First-principles data

PBEsol gives BaY2Se3 [P-3m1] (P3m1 order with 17% unlike pairs) an E_f of -1.90 eV/atom.

BLYP gives Sr4PBr5 [C2/m] an E_f of -2.20 eV/atom.

SCAN predicts that Li2ZnGeS4 [Pmn2_1] (remark: doubtful: it includes the strain energy of another functional's geometry) has an E_f of -1.05 eV/atom.

PBEsol predicts that Au4Si3Sb [I4/mmm] has an E_f of 0.10 eV/atom.

PET-OMat-S (machine-learned potential) predicts that K2PbI4 [Imma] has an E_f of -1.15 eV/atom.

PBEsol gives MnFe3P4 [Pmm2] an E_f of -0.34 eV/atom.

MS-B86bl predicts that PtAgSn6 [R-3] (remark: doubtful: it includes the strain energy of another functional's geometry) has an E_f of -0.12 eV/atom.

PBEsol gives V2RhNi8 [C2/m] an E_f of -0.19 eV/atom.

HSE06 predicts that MnIrCoSn [F-43m] (remark: doubtful: it includes the strain energy of another functional's geometry) has an E_f of -0.44 eV/atom.

HSE06 predicts that Na2AgAuS2 [P-6m2] has an E_f of -0.62 eV/atom.

r2SCAN gives Ta3Nb2VAs3P3 [C2] an E_f of -0.81 eV/atom.

HSE06 gives Sr3Sb2P [P-62m] (remark: doubtful: it includes the strain energy of another functional's geometry) an E_f of -1.09 eV/atom.

LDA predicts that CoNi3SiGe [P3m1] has an E_f of -0.38 eV/atom.

PET-OMat-S (machine-learned potential) predicts that Ga9SnBi2 [P4/mmm] (remark: doubtful: it relaxed to a cell whose proportions differ from the given one's by over 8%) has an E_f of 0.08 eV/atom.

PET-OMat-S (machine-learned potential) predicts that ZrWV2C4 [C2/m] has an E_f of -0.39 eV/atom.

PET-OMat-S (machine-learned potential) gives Fe3Pt4Si [I4/mmm] an E_f of -0.28 eV/atom.

PBEsol predicts that Ca2BiTaO6 [Amm2] has an E_f of -2.45 eV/atom.

PBEsol predicts that FeCr2SnO6 [R3] has an E_f of -1.66 eV/atom.

r2SCAN gives Sr2AgBi [Fm-3m] an E_f of -0.73 eV/atom.

optPBE-vdW predicts that Y4Pb3Si5 [C2] has an E_f of -0.27 eV/atom.

PBEsol gives Nb2Ti2BiSb [I4mm] an E_f of -0.13 eV/atom.

HSE06 predicts that Mg2Nb2O7 [C2/m] has an E_f of -2.86 eV/atom.

MS-PBEl gives HfPtO4 [C2/m] (remark: doubtful: it includes the strain energy of another functional's geometry) an E_f of -1.75 eV/atom.

r2SCAN predicts that Ga6BAs7 [R3m] has an E_f of -0.31 eV/atom.

PET-OMat-S (machine-learned potential) predicts that La3CuSiS7 [P63] has an E_f of -1.66 eV/atom.

PBEsol gives Pb3ZnS4 [Pmm2] an E_f of -0.50 eV/atom.

GAM predicts that β-NiGa has an E_f of -0.67 eV/atom. In the lab, NiGa (Pm-3m) shows a formation enthalpy of -89.7 kJ/mol, or -0.465 eV per atom (give or take 0.02, by high-temperature direct synthesis calorimetry).

r2SCAN-L predicts that AlScPt2Ga2 [P-3m1] has an E_f of -0.79 eV/atom.

MS-PBEl predicts that Zr2ZnC [P63/mmc] (remark: doubtful: it includes the strain energy of another functional's geometry) has an E_f of -0.56 eV/atom.

SevenNet-l3i5 (machine-learned potential) gives TaV2C2 [Cmc2_1] an E_f of -0.49 eV/atom.

PET-MAD-S 1.6+D3(BJ) (machine-learned potential) predicts that C5H5BrIN [P2_1/m] has an E_f of -0.12 eV/atom.

PET-OMAD-S (machine-learned potential) predicts that Ti3Cu4SiGe [P-62c] has an E_f of -0.43 eV/atom.